First-principles data

HSE06 gives AlMg2AgTe4 (I-4) a calculated min. direct gap of 2.47 eV and a density ρ of 4.46 g/cm^3.

HSE06 gives Zr2N2S (P-3m1) a calculated min. direct gap of 2.59 eV, a calculated E_g^SOC of 1.41 eV, a density ρ of 5.59 g/cm^3 and an energy above the lowest-energy combination of other phases of 13 meV atom⁻¹. When Zr2N2S (P63/mmc) is measured, the optical gap is 2.9 eV (film, nanostructure, 99 nm, ellipsometry).

r²SCANh gives LuGaB2O6 (R-3) a calculated min. direct gap of 6.92 eV, a density ρ of 6.14 g/cm^3 and an energy above the lowest-energy combination of other phases of 6 meV atom⁻¹.

HSE06 predicts that Y2BaSi2O8 (P3) has a calculated min. direct gap of 4.67 eV and a calculated E_g^SOC of 4.65 eV.

HSE06 predicts that Cu3Tb3Sb4 (I-43d) (remark: 4f levels left out) has a calculated min. direct gap of 0.65 eV and a calculated E_g^SOC of 0.48 eV.

r²SCAN+rVV10 predicts that Be3MgTe4 (Pm) has a calculated min. direct gap of 2.67 eV.

HSE06+D3 predicts that AlSiS3 (Cmc21) has a calculated min. direct gap of 3.50 eV, a density ρ of 2.75 g/cm^3 and an energy above the lowest-energy combination of other phases of 28 meV atom⁻¹.

HSE06 predicts that Cs2Ag3GaTe4 (Ibam) has a calculated min. direct gap of 2.03 eV.